Computed values

1. Cl3 Rb1 V1 (space group #194), (0001) plane strained biaxially by +2.25%: MACE-MPA-0 (machine-learned potential) mean atomic volume 28 Å3/atom; vs experiment: unstrained Cl3 Rb1 V1 (P63/mmc): volume 25.77 Å³/atom (diffraction)
2. MoNi (space group P4/mmm), +0.8% biaxial strain in the (001) plane: PBEsol mean atomic volume 13 Å3/atom
3. Al2 In1 O6 Sc1 (space group #164): PET-MAD-S 1.6 (machine-learned potential) mean atomic volume 11 Å3/atom
4. Cd1 Se2 Zn1 (space group #156), pressurized to 2 GPa: PW91 mean atomic volume 26 Å3/atom
5. Hf1 N2 Nb1 (space group #187): PBEsol mean atomic volume 11 Å3/atom
6. Ge1 Si1 (space group #187), (10-10) plane strained biaxially by +2.4%: LDA mean atomic volume 21 Å3/atom
7. B2 Br8 Li1 Na1 (space group #38): PBEsol mean atomic volume 32 Å3/atom
8. GeSi4C4Sn (space group P3m1), +1.5% biaxial strain in the (0001) plane: rev-vdW-DF2 mean atomic volume 14 Å3/atom
9. InBi (space group F-43m), -0.8% biaxial strain in the (110) plane: optB88-vdW mean atomic volume 41 Å3/atom; vs experiment: unstrained InBi (P4/nmm): volume 29.88 Å³/atom (diffraction)
10. Hf1 O2 Pb1 S1 (space group #25): PBEsol mean atomic volume 17 Å3/atom
11. Ga3Al3N2P4 (space group Cm), +1.6% biaxial strain in the (010) plane: SevenNet-0+D3(BJ) (machine-learned potential) mean atomic volume 18 Å3/atom
12. La1 O6 Sc1 Y2 (space group #156): PBE mean atomic volume 14 Å3/atom
13. Pt2CuZn (space group Fm-3m): PET-MAD-S 1.6 (machine-learned potential) mean atomic volume 14 Å3/atom
14. MoFe2Al (space group I4/mmm): PBE mean atomic volume 13 Å3/atom
15. bcc Sb: r2SCAN mean atomic volume 27 Å3/atom; vs experiment: Sb (R-3m): volume 29.99 Å³/atom (78 K, diffraction)
16. N6 Nb4 Ta1 Zr1 (space group #12), (100) plane strained biaxially by +1%: r2SCAN mean atomic volume 11 Å3/atom